Computed values

| Compound | Symmetry | measured | Theory | V/N [Å3/atom] |
|---|---|---|---|---|
| MnCo2Al4 | R-3m | - | r2SCAN | 13.2 |
| Al1 Fe1 Na2 O4 | P2/m | - | r2SCAN+U | 10.0 |
| Cu1 Ni1 Sc2 | P4/mmm | - | r2SCAN | 16.2 |
| Li8Zn2Ge3 | R-3c | Li8Zn2Ge3 (R3c): volume 15.49 Å³/atom (diffraction) | r2SCAN | 15.1 |
| S3 Tl1 Y1 Zn1 | Cmcm | - | r2SCAN | 24.8 |
| Cd1 F7 Na1 Zn2 | Imma | - | r2SCAN | 12.4 |
| Ir1 Mn5 | Cmmm | - | r2SCAN | 14.1 |
| Au5 Cs5 Rb2 | C2/m | - | r2SCAN | 49.2 |
| Ce1 Cs1 Ni1 S3 | Cmcm | - | r2SCAN+rVV10 | 26.2 |
| Cr1 Mn1 O6 Sc2 | P21/c | - | r2SCAN+U | 10.3 |
| As2 P1 Zn4 | Fd-3m | - | r2SCAN | 19.9 |
| Bi2 Se5 Sn2 | P-3m1 | - | r2SCAN+rVV10 | 28.1 |
| C14H20CoN18S2 | P-1 | - | r2SCAN+rVV10 | 10.3 |
| Cs13 Rb1 | R-3 | - | r2SCAN | 122.0 |
| C2 F1 Y2 | C2/c | - | r2SCAN | 16.0 |
| Ba2 Ga7 Zn1 | P-4m2 | - | r2SCAN | 22.1 |
| Hf3PtCu2Zn3 | P-62m | - | r2SCAN | 16.2 |
| Cu1 Ir1 S4 | P21/c | - | r2SCAN | 15.8 |
| Ba2 Mo1 O6 Sm1 | P-1 | Ba2 Mo1 O6 Sm1 (I4/mmm): volume 15.25 Å³/atom (diffraction) | r2SCAN+U | 15.4 |
| Ge2 Sb2 Sc5 | Cmce | - | r2SCAN | 22.0 |
| LaSnOS2 | P4/nmm | - | r2SCAN | 21.6 |
| Co1 Hg1 O6 Pu1 | P-31c | - | r2SCAN+U | 12.6 |
| Cr1 Fe2 N1 Pt1 | P4/mmm | - | r2SCAN | 11.8 |
| Ba3 Ce2 O9 Pu1 | P-3m1 | - | r2SCAN | 17.3 |